{"compound": "ilmenite-type zinc metatitanate", "system": "+2.4% biaxial strain parallel to (0001)", "method": "HISS", "calculated band gap [eV]": 5.44, "observed": "unstrained ZnTiO3 (R-3): band gap 3.1 eV"}
{"compound": "Al2Sn2Se3S", "space_group": "Fmm2", "method": "DFT-PBEsol", "density of states N(E) averaged over approximately EF ± 0.2 eV [states/eV per atom]": 0.273}
{"compound": "Mg6CdZnO8", "space_group": "P4/mmm", "method": "r2SCAN+D4", "calculated band gap [eV]": 2.07}
{"compound": "B11 TiCu", "system": "+3% biaxial strain parallel to (110)", "method": "SevenNet-l3i5 (machine-learned potential)", "mean atomic volume [Å3/atom]": 14.8, "observed": "unstrained TiCu (P4/nmm): volume 14.22 Å³/atom (diffraction)"}
{"compound": "GeSiN2O", "space_group": "Cm", "method": "PET-MAD-S 1.6 (machine-learned potential)", "mean atomic volume [Å3/atom]": 12.9}
{"compound": "chalcopyrite CGSe", "system": "+0.5% biaxial strain parallel to (100)", "method": "r2SCAN+D4", "calculated minimum direct energy gap [eV]": 0.610, "observed": "unstrained CuGaSe2 (chalcopyrite, I-42d): band gap 1.67 eV (direct)"}
{"compound": "TaPd2Ni", "space_group": "P4/mmm", "system": "-2.4% biaxial strain parallel to (001)", "method": "HSE03", "total magnetic moment per atom [μB/atom]": 0.26}
{"compound": "GaGe2SbSe5", "space_group": "P3m1", "method": "r2SCAN+rVV10", "lowest optical phonon frequency at Γ (imaginary shown as negative) [cm⁻¹]": 20.06}
{"compound": "Zr3C2", "space_group": "P-3m1", "system": "(11-20) plane strained biaxially by +1.5%, remaining dimensions unchanged", "method": "PET-MAD-S 1.6 (machine-learned potential)", "E(ε) − E(0) [meV/atom]": 6.219, "mean in-plane stress σ∥ (positive = tensile) [GPa]": 4.020}
{"compound": "Ba2V2Se2OF2", "space_group": "I4/mmm", "system": "+1.5% uniaxial strain along [100]", "method": "SevenNet-0 (machine-learned potential)", "remark": "not the ground state", "E(ε) − E(0) [meV/atom]": 0.917, "uniaxial stress (tension positive) [GPa]": 0.948}
{"compound": "CuIn4AlSe8", "space_group": "P-42m", "method": "TASK", "me* [m₀]": 0.21}
{"compound": "CuIn4", "space_group": "Pm-3m", "method": "PET-OMat-S (machine-learned potential)", "lowest optical phonon frequency at Γ (imaginary shown as negative) [cm⁻¹]": 11.60}
{"compound": "WNbS2TeSe", "space_group": "Pm", "method": "rVV10", "bulk modulus K [GPa]": 46}
{"compound": "ZrNbAl6", "space_group": "C2/m", "method": "AM05", "E_form [eV/atom]": -0.45}
{"compound": "AgCd2GaSe4", "space_group": "I-42m", "method": "DFT (LDA)", "mean atomic volume [Å3/atom]": 25.2}
{"compound": "SbSeO", "space_group": "I4/mmm", "method": "DFT-HSE06", "E_form [eV/atom]": -0.57}
{"compound": "TaNb4N5", "space_group": "Amm2", "method": "MACE-MPA-0 (machine-learned potential)", "remark": "without LO-TO splitting", "highest Γ-point phonon frequency [cm⁻¹]": 596}
{"compound": "sodium bismuth disulfide", "space_group": "R-3m", "method": "HSE12s", "calculated band gap [eV]": 2.13, "observed": "NaBiS2 (alloy, Fm-3m): band gap 1.4 eV (nanostructure, optical absorption)"}
{"compound": "BaAuZnIn", "space_group": "R3m", "method": "DFT-PBEsol", "density of states N(E) averaged over approximately EF ± 0.2 eV [states/eV per atom]": 0.733, "average band velocity magnitude at EF [10⁵ m/s]": 3.895, "isotropic shear modulus μ (Hill approximation) [GPa]": 18.83, "E_VRH [GPa]": 50.02, "C11 [GPa]": 92.39, "C12 [GPa]": 45.36}
{"compound": "TaMoN2", "space_group": "Cmc21", "method": "DFT-PBEsol", "mean atomic volume [Å3/atom]": 10.3}
{"compound": "CaZnSn", "space_group": "P63mc", "system": "pressurized to 0.5 GPa", "method": "OFR2", "mean atomic volume [Å3/atom]": 22.7, "observed": "CaZnSn (P63mc) at ambient pressure: volume 23.86 Å³/atom (diffraction)"}
{"compound": "TiAgZnGa", "space_group": "Pmmm", "method": "HSE12s", "density of states N(E) averaged over approximately EF ± 0.2 eV [states/eV per atom]": 0.426, "average band velocity magnitude at EF [10⁵ m/s]": 5.241}
{"compound": "RaN2", "space_group": "C2/c", "method": "DFT-PBEsol", "density of states N(E) averaged over approximately EF ± 0.2 eV [states/eV per atom]": 0.508}
{"compound": "Zr2NiAl", "space_group": "Pmm2", "method": "HISS", "calculated band gap [eV]": 0.00}
{"compound": "Ti2Ru3IrAl2", "space_group": "P4/mmm", "method": "DFT-PBEsol", "E_form [eV/atom]": -0.81}
{"compound": "LiHg2TlSe4", "space_group": "I-42m", "method": "TM", "E_form [eV/atom]": -0.36}
{"compound": "Rb2PdF3Br", "space_group": "Amm2", "method": "OFR2", "mean atomic volume [Å3/atom]": 21.9}
{"compound": "Ag2B2SSe3", "space_group": "C2", "method": "DFT-PBEsol", "remark": "doubtful", "direction-averaged hole mass mh (harmonic mean) [m₀]": 0.319}
{"compound": "IrCo3GeSi3", "space_group": "R3", "method": "DFT-PBEsol", "bulk modulus K [GPa]": 234}
{"compound": "Mg4CdZnO6", "space_group": "C2/m", "method": "DFT-PBEsol", "lowest optical phonon frequency at Γ (imaginary shown as negative) [cm⁻¹]": 112.2, "direction-averaged optical dielectric constant": 3.998, "directionally averaged long-wavelength refractive index": 2.000}
{"compound": "I2Br", "space_group": "C2", "method": "HSE12s+SOC", "calculated band gap [eV]": 1.92}
{"compound": "Ge3Si", "space_group": "Pmma", "system": "-1.5% biaxial strain in the (010) plane", "method": "DFT-r2SCAN", "remark": "without LO-TO splitting", "highest Γ-point phonon frequency [cm⁻¹]": 414}